Simulation summary

Compound	Symmetry	System	lab value	Functional	Remark	Result
ReMn3Os2	P4/mmm	-	-	DFT-r2SCAN	-	theoretical band gap Eg 0.00 eV
cubic mercuric telluride	F-43m	-	volume = 33.70 Å³/atom (diffraction)	DFT-PBE	-	volume 36.8 Å3/atom
rhombohedral CsS3SeTi2	R-3m	(0001) facet	-	DFT-PBE	-	E_surf 0.18 J m⁻²
cation-initiated AlIn3As2Sb2 on InAs under +0.8% strain	-	-	-	VASP (LAK)	positive if it keeps its carrier in the second material	valence-band offset ΔEv -0.294 eV; ΔECB 0.366 eV
GdCo4P4	P4/mmm	-	-	DFT-r2SCAN	-	density 6.46 g/cm3; formation energy with respect to competing phases 103 meV atom⁻¹; cohesive energy 4.73 eV atom⁻¹; density of states at the Fermi energy 0.46 per eV per atom
HO–Si–O–Si–CN dimer under +1% strain	-	-	-	DFT-PBE	-	sum of the strain and steric energies 0.01 eV per dimer; ionisation energy 6.51 eV
Pb2O(SeO4)	C2/m	-	-	DFT-r2SCAN	-	volume 16.6 Å3/atom
Mg3Pt4Zn	P4/mmm	-	-	DFT-r2SCAN	-	magnetic moment per atom 0.00 Bohr magnetons per atom